Computed values

Mn5Al6 in Immm by r2SCAN meta-GGA => mean atomic volume 14.2 Å3/atom
zirconium(IV) selenide in P-3m1 by vdW-DF-cx => mean atomic volume 24.6 Å3/atom
LaPdTl in P-62m by r2SCAN meta-GGA => mean atomic volume 24.6 Å3/atom; vs expt.: volume 24.02 Å³/atom (diffraction)
ordered Mg0.25Cd0.75S in Pmn2_1 by HSE06+D3 => mean atomic volume 23.8 Å3/atom
In4GeS3 in I4/mmm by r2SCAN meta-GGA => mean atomic volume 22.1 Å3/atom
ScSnO in P4/nmm by r2SCAN meta-GGA => mean atomic volume 18.1 Å3/atom
CuIn3P2Te2 in P-4m2 by r2SCAN+rVV10 => mean atomic volume 27.6 Å3/atom
Ni5IrIn3Sn3 in Pmm2 by r2SCAN meta-GGA => mean atomic volume 17.5 Å3/atom